How well do first-principles methods describe KMnO4 (Pnma)?

### Cohesive energy
| source | value | notes |
|---|---|---|
| r²SCAN+rVV10 | 4.22 eV/atom | calculated |
| DFT (r2SCAN) | 4.13 eV/atom | calculated |
| measured | 2203.8 kJ/mol, or 3.8068 eV per atom | enthalpy of atomisation at 298 K |

### Volume
| source | value | notes |
|---|---|---|
| DFT (r2SCAN) | 15.65 Å³/atom | calculated |
| r²SCAN+rVV10 | 14.97 Å³/atom | calculated |
| PET-MAD-S 1.6 (machine-learned potential) | 15.74 Å³/atom | calculated |
| hybrid DFT (HSE06) | 16.79 Å³/atom | calculated |
| r²SCAN+U | 15.64 Å³/atom | calculated |
| r²SCAN+U+rVV10 | 14.98 Å³/atom | calculated |
| DFT (PBEsol) | 15.83 Å³/atom | calculated |
| measured | 16.20 Å³/atom | diffraction |

### Formation energy
| source | value | notes |
|---|---|---|
| DFT (PBEsol) | -1.567 eV/atom | calculated |
| r²SCAN+rVV10 | -1.595 eV/atom | calculated |
| DFT (r2SCAN) | -1.561 eV/atom | calculated |
| hybrid DFT (HSE06) | -1.068 eV/atom | calculated |
| r²SCAN+U | -1.362 eV/atom | calculated |
| r²SCAN+U+rVV10 | -1.336 eV/atom | calculated |
| measured | -813 kJ/mol, or -1.4 eV/atom | formation enthalpy, 298 K |
| measured | -837.2 kJ/mol, or -1.446 eV/atom | formation enthalpy, 298.15 K |
| measured | -837 kJ/mol, or -1.45 eV/atom | formation enthalpy, 298 K |
| measured | -813.4 kJ/mol, or -1.405 eV/atom | formation enthalpy, 298 K |

### Density
| source | value | notes |
|---|---|---|
| r²SCAN+rVV10 | 2.92 g/cm³ | calculated |
| DFT (r2SCAN) | 2.79 g/cm³ | calculated |
| hybrid DFT (HSE06) | 2.604 g/cm³ | calculated |
| r²SCAN+U+rVV10 | 2.92 g/cm³ | calculated |
| r²SCAN+U | 2.79 g/cm³ | calculated |
| measured | 2.7 g/cm³ | given as specific gravity |